Cs2Mo3O10 (C2/c): theory against experiment

Formation energy
- calculated, DFT-HSE06: -2.055 eV/atom
- calculated, DFT-r2SCAN: -2.223 eV/atom
- calculated, r2SCAN+U: -2.094 eV/atom
- calculated, r2SCANh: -2.192 eV/atom
- lab: -3077 kJ/mol, or -2.126 eV/atom (formation enthalpy, monoclinic, powder, 298.15 K, solution calorimetry)